{"formula": "SrIn2As2", "sg": "R-3m", "xc": "PBEsol", "volume per atom [A^3/atom]": 28.0}
{"formula": "cubic TiV4W", "sg": "F-43m, cubic", "xc": "r2SCAN", "volume per atom [A^3/atom]": 14.3}
{"formula": "AuZn2Pd", "sg": "P4/mmm", "xc": "PBEsol", "volume per atom [A^3/atom]": 14.5}
{"formula": "trigonal ZnMoN2", "sg": "P3m1, trigonal", "xc": "r2SCAN", "volume per atom [A^3/atom]": 10.1}
{"formula": "cubic NbMnNiAl", "sg": "F-43m, cubic", "xc": "LDA", "volume per atom [A^3/atom]": 12.8}
{"formula": "rhombohedral ordered ScSe0.2Te0.8", "sg": "R-3m, rhombohedral", "xc": "r2SCAN+D3(BJ)-ATM", "volume per atom [A^3/atom]": 24.1}
{"formula": "monoclinic Ta7W", "sg": "C2/m, monoclinic", "xc": "PET-OMat-S (machine-learned potential)", "volume per atom [A^3/atom]": 18.0}
{"formula": "orthorhombic RuAl2", "sg": "Fddd, orthorhombic", "case": "+2.4% uniaxial strain along [010]", "xc": "r2SCAN", "volume per atom [A^3/atom]": 14.0}
{"formula": "CePt", "sg": "Cmcm", "case": "+1.2% uniaxial strain along [100]", "xc": "PET-OMat-S (machine-learned potential)", "volume per atom [A^3/atom]": 23.7, "measured": "unstrained CePt (Cmcm): volume 23.78 Å³/atom (diffraction)"}
{"formula": "rhombohedral Al6C3N2", "sg": "R-3m, rhombohedral", "xc": "PBEsol", "volume per atom [A^3/atom]": 11.2, "measured": "volume 11.08 Å³/atom (diffraction)"}
{"formula": "monoclinic LaV2O6", "sg": "C2/m, monoclinic", "xc": "r2SCAN", "volume per atom [A^3/atom]": 15.1}
{"formula": "monoclinic HfTi2Se6", "sg": "C2/m, monoclinic", "xc": "PBEsol", "volume per atom [A^3/atom]": 22.9}
{"formula": "cubic V4N", "sg": "Pm-3m, cubic", "case": "+0.5% biaxial strain in the (110) plane", "xc": "HSE06", "volume per atom [A^3/atom]": 11.4}
{"formula": "rock-salt GaTe", "sg": "Fm-3m, cubic", "case": "+0.75% uniaxial strain along [001]", "xc": "rSCAN", "volume per atom [A^3/atom]": 25.1, "measured": "unstrained GaTe (C2/m): volume 29.94 Å³/atom (diffraction)"}
{"formula": "Ti2Si5C5Sn2", "sg": "R3m", "xc": "PBEsol", "volume per atom [A^3/atom]": 14.3}
{"formula": "orthorhombic Ba4NiAgO8", "sg": "Cmmm, orthorhombic", "case": "-2% uniaxial strain along [100]", "xc": "PBEsol", "volume per atom [A^3/atom]": 14.8}
{"formula": "rhombohedral Ga7N3As4", "sg": "R3m, rhombohedral", "xc": "PET-OMAD-S (machine-learned potential)", "volume per atom [A^3/atom]": 17.5}
{"formula": "monoclinic Na2Bi2O2SSe", "sg": "Cm, monoclinic", "xc": "PBEsol", "remark": "doubtful: it relaxed to a cell whose proportions differ from the given one's by over 8%", "volume per atom [A^3/atom]": 18.9}
{"formula": "tetragonal PbGeAs2", "sg": "I-42d, tetragonal", "case": "at 3 GPa", "xc": "PET-OMAD-S (machine-learned potential)", "remark": "doubtful: it relaxed to a cell whose proportions differ from the given one's by over 8%", "volume per atom [A^3/atom]": 23.4}
{"formula": "Cs2SnBrCl3I2", "sg": "Amm2", "xc": "HSE06", "volume per atom [A^3/atom]": 40.0}
{"formula": "cubic TiPt4Cu", "sg": "F-43m, cubic", "xc": "r2SCAN-L", "volume per atom [A^3/atom]": 16.6}
{"formula": "TiPdGe", "sg": "Pnma", "case": "+0.5% uniaxial strain along [001]", "xc": "MACE-MPA-0 (machine-learned potential)", "volume per atom [A^3/atom]": 15.7, "measured": "unstrained TiPdGe (P-62m): volume 15.52 Å³/atom (293 K, diffraction)"}
{"formula": "Hf2TaVS8", "sg": "P3m1", "xc": "r2SCAN+rVV10", "volume per atom [A^3/atom]": 20.4}
{"formula": "chalcopyrite CuAlS2", "sg": "I-42d", "case": "+0.5% biaxial strain in the (001) plane", "xc": "PET-MAD-S 1.6 (machine-learned potential)", "volume per atom [A^3/atom]": 18.4, "measured": "unstrained CuAlS2 (I-42d): volume 18.38 Å³/atom (diffraction)"}
{"formula": "Nb4CrCuB4", "sg": "P4/m", "xc": "PET-OMat-S (machine-learned potential)", "volume per atom [A^3/atom]": 11.6}
{"formula": "CaPt2Au4", "sg": "I4/mmm", "case": "-1.2% uniaxial strain along [110]", "xc": "r2SCAN", "volume per atom [A^3/atom]": 18.5}
{"formula": "monoclinic PdPt2PTe", "sg": "P21/m, monoclinic", "xc": "r2SCAN", "volume per atom [A^3/atom]": 18.4}
{"formula": "rhombohedral V4C3O", "sg": "R-3m, rhombohedral", "xc": "PBEsol", "volume per atom [A^3/atom]": 8.9}
{"formula": "CsGeBiI6", "sg": "P312", "xc": "vdW-DF-C09", "remark": "doubtful: it relaxed to a cell whose proportions differ from the given one's by over 8%", "volume per atom [A^3/atom]": 46.8}
{"formula": "triclinic Be2AlGaSi2N6", "sg": "P1, triclinic", "xc": "MACE-MPA-0 (machine-learned potential)", "volume per atom [A^3/atom]": 9.3}
{"formula": "rhombohedral SrZnGe2O6", "sg": "R-3, rhombohedral", "xc": "PBEsol", "volume per atom [A^3/atom]": 13.2}
{"formula": "trigonal In5AlP4As2", "sg": "P3m1, trigonal", "xc": "rVV10", "volume per atom [A^3/atom]": 26.7}